Computed values

compound & space group & case & lab value & theory & volume [Å³/atom] \\
\hline
stannite Cu$_{2}$HgSiTe$_{4}$ & - & - & - & HSE & 28.2 \\
CdZn$_{3}$S$_{2}$Se$_{2}$ & Cmm2 & - & - & GGA-PBEsol & 22.1 \\
Sr3HfZrO7 & I4mm & - & - & MACE-MPA-0+D3(BJ) (machine-learned potential) & 14.9 \\
In3NAs2 & Imm2 & - & - & r²SCAN & 23.5 \\
Ta$_{2}$W$_{4}$Mo & R$\bar{3}$m & -2.4% [0001] uniaxial strain & - & GGA-PBEsol & 16.0 \\
KTaN$_{2}$ & Fd$\bar{3}$m & - & - & WC & 21.7 \\
Ti$_{2}$Pd$_{2}$SiGe & P2$_{1}$/m & at a pressure of 8 GPa & - & GAM & 14.3 \\
AgRuNi$_{2}$C & P4/mmm & - & - & AM05 & 11.6 \\
Ge$_{3}$Te$_{4}$ & R$\bar{3}$m & at a pressure of 3 GPa & - & r2SCAN+rVV10 & 25.7 \\
Ir$_{2}$RhTe$_{8}$ & P$\bar{1}$ & - & - & PET-OMAD-S (machine-learned potential) & 24.1 \\
PtCu$_{5}$Al$_{4}$ & P3m1 & -2.4% isotropic strain within the (0001) plane & - & SevenNet-l3i5 (machine-learned potential) & 13.5 \\
NbRe$_{3}$S$_{2}$Se$_{6}$ & P$\bar{6}$m2 & - & - & rev-vdW-DF2 & 20.0 \\
CO2 & R-3c & - & CO2 (Pa-3): volume 14.82 Å³/atom (150 K, diffraction) & PET-MAD-S 1.6+D3(BJ) (machine-learned potential) & 14.2 \\
SnPb2STe2 & Imm2 & - & - & PET-MAD-S 1.6 (machine-learned potential) & 31.5 \\
ScCsMo$_{2}$O$_{8}$ & P$\bar{3}$m1 & - & - & r²SCAN & 19.9 \\
Ba2IrO6 & Fm-3m & +4.5% biaxial strain in the (110) plane & - & r²SCAN & 16.0 \\
La$_{7}$YO$_{12}$ & Pm & -1.6% isotropic strain within the (001) plane & - & PET-OMat-S (machine-learned potential) & 15.5 \\
CuNbO$_{3}$ & P2$_{1}$/c & - & CuNbO3 (C2/m): volume 13.54 Å³/atom (diffraction) & r²SCAN & 11.1 \\
SrLiAs & P6$_{3}$/mmc & - & SrLiAs (Pnma): volume 23.13 Å³/atom (295 K, diffraction) & optPBE-vdW & 24.1 \\
NpSbTe & P4/nmm & - & - & GGA-PBEsol & 26.5 \\
Zr3S2Se2Te2 & P3m1 & P3m1 order with 17% unlike pairs & - & rev-vdW-DF2 & 25.8 \\
MgLa$_{3}$Ce$_{3}$Sn & P$\bar{4}$m2 & +1% isotropic strain within the (110) plane & - & SevenNet-l3i5 (machine-learned potential) & 30.6 \\
PdSi & F-43m & - & PdSi (Pnma): volume 14.65 Å³/atom (diffraction) & SCAN+rVV10 & 19.3 \\
cesium auride & Pm$\bar{3}$m & - & volume 38.60 Å³/atom (293 K, diffraction) & GGA-PBEsol & 36.2 \\